Calculated properties

| crystal | space group | case | experimental value | theory | remark | result |
|---|---|---|---|---|---|---|
| TaBGe$_2$ | P3m1 | Ga on the Ge site (7-fold site), 1 in every 18 substituted | - | WC | - | calculated energy separation between the highest filled and lowest empty states 0.000 eV |
| B4P3N | P-43m | - | - | PBE | doubtful | mean electronic dielectric constant ε$_∞$ 9.013; directionally averaged long-wavelength refractive index 3.002 |
| B20 rhodium silicide | P2$_1$3 | - | RhSi (P21/c): volume = 13.04 Å³/atom (diffraction) | CHGNet 0.3.0+D3(BJ) (machine-learned potential) | - | mean atomic volume 12.8 Å^3/atom |
| HfGe$_2$ (hafnium digermanide) | - | (001) thin film, thickness ~9 Å, Lu replacing the outermost Hf atoms | - | PBE | - | workfunction 3.55 eV |
| SnSSe | P$\bar{3}$m1 | two-dimensional structure, N = 2 layers | - | LDA | - | CBM depth below vacuum 5.35 eV |
| VPt$_3$Se$_8$ | P$\bar{3}$m1 | two-dimensional structure, N = 2 layers | - | PW91 | - | magnetic moment per atom 0.13 Bohr magnetons per atom |
| InAl3N4 | Cm | neutral N vacancy (site 1 of 4), 32-atom cell, from the pure elements | - | PBEsol | - | ΔE$_f$ 2.93 eV |
| (010)-oriented HfTiNbN$_3$ surface | Imm2 | film 4.4 angstroms in thickness | - | PBE | doubtful: it includes the strain energy of another functional's geometry | surface formation energy 1.34 J/m2 |
| InAlO$_3$ | R3c | - | - | SevenNet-l3i5 (machine-learned potential) | - | VRH shear modulus G 91.94 GPa; E$_{Hill}$ 233.1 GPa; stiffness matrix element C11 346.6 GPa; stiffness matrix element C12 144.8 GPa; stiffness matrix element C13 82.44 GPa; stiffness matrix element C33 238.7 GPa |
| pyrite-type copper diselenide | - | neutral Se-on-Cu antisite defect, 24-atom simulation cell, Se-rich chemical potentials | - | PET-MAD-S 1.6 (machine-learned potential) | - | ΔE$_f$ 1.34 eV |
| Fe3CoNi8 | Cmmm | - | - | r²SCAN | - | near-Fermi-level density of states (DOS, window half-width ≈ 0.4 eV) 0.520 states/eV per atom; degree of spin polarisation around E$_F$ -46.99 %; largest single-site spin moment (m$_{max}$) 3.180 μB |
| (100)-oriented K$_2$HgO$_2$ surface | I4/mmm | film 7.8 angstroms in thickness | - | HSE06@PBE | - | CBM depth below vacuum 1.35 eV |
| NiAgIn$_3$ | P3m1 | - | - | PBE | - | near-Fermi-level density of states (DOS, window half-width ≈ 0.2 eV) 0.285 states/eV per atom; VRH shear modulus G 26.75 GPa; E$_{Hill}$ 70.70 GPa; stiffness matrix element C11 91.93 GPa; stiffness matrix element C12 55.87 GPa; stiffness matrix element C13 40.09 GPa |
| (11$\bar{2}$0)-oriented TaW$_2$MoN$_4$ surface | P3m1 | film 7.2 angstroms in thickness | - | r²SCAN | doubtful: it includes the strain energy of another functional's geometry | surface formation energy 2.68 J/m2 |
| (100)-oriented GaIn$_2$NAs$_2$ surface | I$\bar{4}$m2 | film 6.0 angstroms in thickness | - | PBE | - | workfunction 4.54 eV |
| Zn$_4$SnSiO$_8$ | I$\bar{4}$ | neutral O vacancy defect (next to 1 Si), 28 atoms per supercell, pure elements as reference | - | PBEsol | - | ΔE$_f$ 4.99 eV |
| (11$\bar{2}$0)-oriented In$_2$NP surface | P3m1 | film 7.6 angstroms in thickness | - | PBEsol | - | calculated energy gap 0.66 eV |
| (11$\bar{2}$0)-oriented SrMn$_2$As$_2$ surface | P$\bar{3}$m1 | film 7.9 angstroms in thickness | - | PBE | not the ground state | magnetic moment per atom 1.18 Bohr magnetons per atom |
| cubic SrTiO3 | Pm-3m | - | volume = 11.91 Å³/atom (diffraction) | AM05 | - | mean atomic volume 11.9 Å^3/atom |
| (100)-oriented TiTa surface | Cmmm | film 6.5 angstroms in thickness | - | PBEsol | - | surface formation energy 2.28 J/m2 |
| ZrTiO$_4$ (zirconium titanate) | P2/c | neutral Ti vacancy defect, 36-atom host supercell | undoped ZrTiO4 (alloy, Pbcn): band gap = 3.65 eV (diffuse reflectance at room temperature) | r²SCAN | - | calculated widest gap in the density of states around E$_F$ 2.209 eV; calculated energy separation between the highest filled and lowest empty states 0.273 eV |
| Si (silicon) | P$\bar{1}$ | P at a substitutional site (site 1 of 4), 1 in every 32 substituted | - | vdW-DF-cx | - | calculated energy separation between the highest filled and lowest empty states 0.000 eV |
| AuSe (gold monoselenide) | C2/m | (010) surface plane, film 7.5 angstroms in thickness | bulk AuSe (β, C2/m): band gap = 0.7 eV (bulk) | LDA | - | calculated energy gap 0.00 eV |
| (001)-oriented rock salt cesium bromide surface | - | film 7.2 angstroms in thickness | - | PBEsol | - | surface formation energy 0.09 J/m2 |